First-principles data

According to r2SCAN+rVV10, CuPS4 [C2/c] has a density of states effective mass for electrons of 4.1 m₀, a CB effective density of states at 300 K of 2.1e+20 cm^-3, a CB1–CB2 separation of 0.00 eV, a hole mass of 3.0 m₀, a hole DOS effective mass of 4.4 m₀ and a valence band effective density of states N_v at 300 K of 2.3e+20 cm^-3. According to r2SCAN+rVV10, Sn4Rb3Br12 [Im-3] has a Sn 5s PDOS at E_F (states/eV/Sn atom) of 0.23, a Sn 5p PDOS at E_F (states/eV/Sn atom) of 0.074 and a Br 4p PDOS at E_F (states/eV/Br atom) of 0.11. At the r²SCAN level, Al4Ga3Sr [P4/mmm] shows an unscreened plasma frequency of 4.67 eV, an RMS Fermi velocity of 9.83 ×10⁵ m/s, a ρλ of 24.7 ×10⁻¹⁶ Ω m², a minimum plasma frequency of 2.16 eV, a largest intraband plasma frequency of 5.52 eV and a ρλ along the most favorable axis of 18.7 ×10⁻¹⁶ Ω m². At the r2SCAN+rVV10 level, AgBiSbS4 [Imma] shows a total DOS at the Fermi energy calculated with SOC of 0.41 per eV per atom. At the r²SCAN level, Hf2PN [P63/mmc] shows a V/N of 14.6 Å³/atom. According to r²SCAN, Sn2In2Sr3 [C2/m] has an EFG V_zz (In) of -2.10 ×10²¹ V/m², an indium electric field gradient (EFG) asymmetry parameter of 0.80, a magnitude of the In quadrupole coupling constant of 39.2 MHz, an In NQR frequency ν_NQR (highest line) of 6.19 MHz, an EFG V_zz (Sn) of 15.4 ×10²¹ V/m² and a tin electric field gradient (EFG) asymmetry parameter of 0.68. At the r²SCAN level, Ga3AgPd4Ca2 [P-4m2] shows a mean Bader atomic volume of calcium of 13.9 Å³, a mean Bader atomic volume of palladium of 22.6 Å³, a mean Bader atomic volume of silver of 19.9 Å³ and a mean Bader atomic volume of gallium of 17.1 Å³. At the r²SCAN level, AlPd12La4 [Im-3m] shows a N(E_F) of 0.22 per eV per atom. At the r2SCAN+rVV10 level, SnH6C2OSF2 [P-1] shows a K/μ of 1.66, a longitudinal sound velocity of 2.95 km/s, a shear-wave speed c_s of 1.70 km/s, a mean sound velocity v_m of 1.89 km/s, a Debye characteristic temperature of 250 K and a κ_ph,min of 0.70 W m⁻¹ K⁻¹. At the HSE06 level, SiP [P-3m1] shows a computed lowest direct bandgap of 2.64 eV and a computed E_g (with SOC) of 1.11 eV. Experimentally, SiP (Cmc21) has a band gap of 1.71 eV. At the r²SCAN level, Ni5MnSb [P4/mmm] shows a N(E_F) of 0.63 per eV per atom. At the r²SCAN level, BeNa6S4 [P63mc] shows an energy separation between the two highest valence bands of 0.05 eV. According to r²SCAN, RuNiLa2B2N2 [P-4m2] has a 400–700 nm absorption cross section per volume of a sphere in water in the small-particle limit of 18 μm²/μm³ and a 700–1350 nm absorption cross section per volume of a sphere in water in the small-particle limit of 7.8 μm²/μm³. At the r2SCAN+rVV10 level, ZrURbTe5 [Pmma] shows a largest sphere-integrated spin magnetisation of 2.31 μB. According to r²SCAN, IrMnSrSi2 [I-4m2] has an EFG V_zz (Sr) of -4.06 ×10²¹ V/m², a strontium electric field gradient (EFG) asymmetry parameter of 0.00, a magnitude of the Sr quadrupole coupling constant of 29.9 MHz, a Sr NQR frequency ν_NQR (highest line) of 4.99 MHz, an EFG V_zz (Mn) of 0.53 ×10²¹ V/m² and a manganese electric field gradient (EFG) asymmetry parameter of 0.00. At the r2SCAN+rVV10 level, La4GeTe3 [I4/mmm] shows a ρλ along the worst axis of 29.3 ×10⁻¹⁶ Ω m². According to HSE06, MnZn4S5 [Cm] has a computed electronic band gap of 3.34 eV. According to r²SCAN, Au2MgY2 [P4/mbm] has a mean Bader atomic volume of yttrium of 16.4 Å³, a mean Bader atomic volume of magnesium of 13.1 Å³ and a mean Bader atomic volume of gold of 36.2 Å³. According to r²SCAN, YGe2 [Cmmm] has an interband contribution to ε_2 at 3 eV of 14 and an interband contribution to ε_2 at 5 eV of 9.3. According to r²SCAN, V6PdAl [Pm-3] has an EFG V_zz (V) of -1.39 ×10²¹ V/m², a vanadium electric field gradient (EFG) asymmetry parameter of 0.91, a magnitude of the V quadrupole coupling constant of 1.75 MHz, a V NQR frequency ν_NQR (highest line) of 0.342 MHz, an EFG V_zz (Pd) of 0.57 ×10²¹ V/m² and a palladium electric field gradient (EFG) asymmetry parameter of 0.00. According to r²SCAN, Sc4YS4 [C2/m] has an elastic modulus c11 of 130 GPa, an elastic modulus c12 of 66.0 GPa, an elastic modulus c13 of 60.7 GPa, an elastic modulus c22 of 147 GPa, an elastic modulus c23 of 45.4 GPa and an elastic modulus c33 of 177 GPa. According to r2SCAN+U shifted to the HSE06 gap, Cr3Cd2O8 [P-1] has a refractive index at 589 nm at 48° to the c axis of 2.52, a principal refractive index at 589 nm (22° from a) of 2.97 and a n(589 nm) at 27° from the b axis of 3.59. At the r²SCAN level, AmCaBa2O6 [P21/c] shows a hole effective mass along the b axis of 8.0 m₀, a hole mass 12° off the bc-plane normal of 9.2 m₀ and a hole effective mass at 12° from the c axis of 28 m₀. At the r²SCAN level, AcK3Sb2O6 [P-3m1] shows an EFG V_zz (Ac) of -11.0 ×10²¹ V/m², an actinium electric field gradient (EFG) asymmetry parameter of 0.00, an EFG V_zz (Sb) of -31.8 ×10²¹ V/m², an antimony electric field gradient (EFG) asymmetry parameter of 0.00, a magnitude of the Sb quadrupole coupling constant of 418 MHz and a Sb NQR frequency ν_NQR (highest line) of 125 MHz.